## HfZr2SiO8 in P-4m2
mBJ results
m_h* (harmonic average over directions): 1.570 m₀

## Al2Co in P4/mmm
r2SCAN results
average volume per atom: 14.6 A^3/atom

## WTeMo2O12 in P4, -2.25% biaxial strain in the (100) plane, other dimensions held
r2SCAN results
average nearest-neighbour interatomic distance: 1.838 Å
min. Te–1NN distance: 1.876 Å
maximum distance from Te to its first-shell neighbors: 1.894 Å

## Co3PtSi4 in R3
PET-OMat-S (machine-learned potential) results
lowest q = 0 optical phonon frequency ν_opt (minus sign if imaginary): 99.47 cm⁻¹

## CoPt2NiSi4 in Pm, -3% [001] uniaxial strain, lateral dimensions fixed
PBEsol results
average nearest-neighbour interatomic distance: 2.281 Å
min. Co–1NN distance: 2.232 Å
maximum distance from Co to its first-shell neighbors: 2.396 Å

## cubic Ti2C, (001) plane strained biaxially by +3%, remaining dimensions unchanged
GFN1-xTB (tight binding) results
strain energy per atom: 32.09 meV atom⁻¹
average in-plane stress (tensile positive): 11.75 GPa

## ordered NiGe0.5Si0.5 in P21/m, +0.8% equibiaxial strain in (100)
PBEsol results
electronic DOS in a window of about ±0.2 eV centered on the Fermi energy: 0.298 states/eV per atom

## ordered PbTe0.5S2.5 in C2/c
HSE06@PBE results
calculated band gap E_g: 0.89 eV

## α-Ga2O3 in R-3c
LDA results
calculated band gap E_g: 2.70 eV
measured: band gap 5.1 eV (α, corundum)

## KTiSe2 in R3m, (0001) plane strained biaxially by -4.5%, remaining dimensions unchanged
r2SCAN results
magnetic moment: 0.22 Bohr magnetons per atom

## Cd7Se2Te5 in R3m
HSE06 results
calculated direct band gap: 1.072 eV
measured: Cd7Se2Te5 (alloy, F-43m): band gap 1.39 eV (film, 295 K, band-edge)

## Fe in I4/mmm, -1% biaxial strain in the (001) plane
MACE-MPA-0 (machine-learned potential) results
average volume per atom: 10.2 A^3/atom
measured: unstrained Fe (Im-3m): volume 11.78 Å³/atom (298 K, diffraction)

## CsGa7 in R-3m, ε_[0001] = -1%, uniaxial
PBEsol results
electronic DOS in a window of about ±0.4 eV centered on the Fermi energy: 0.192 states/eV per atom
strain energy per atom: 0.783 meV atom⁻¹
uniaxial stress (tension positive): -0.894 GPa

## SnSeTe in P3m1, in the PtSeTe lattice
rev-vdW-DF2 results
electronic DOS in a window of about ±0.2 eV centered on the Fermi energy: 0.398 states/eV per atom
mean carrier speed at the Fermi energy: 9.560 10⁵ m/s

## WGeSi in C2/m
PBEsol results
E_form: -0.23 eV/atom

## In3Al2BN6 in P31m
PBE results
lowest q = 0 optical phonon frequency ν_opt (minus sign if imaginary): 136.8 cm⁻¹